Formula	Symmetry	Method	Calculated energy band gap [eV]	measured
RbCuCdI6	P2	DFT-HSE06	1.7	-
hexagonal LiIO₃ (lithium iodate)	P6₃, no. 173	DFT-HSE06	5.2	band gap 4.0 eV (room-temperature experimental gap)
monoclinic K₃Hg₆Sn₄F₂₃	C2/m, no. 12	DFT-HSE06	3.5	-
Fr2GeF6	Fm-3m	DFT-HSE06	8.2	-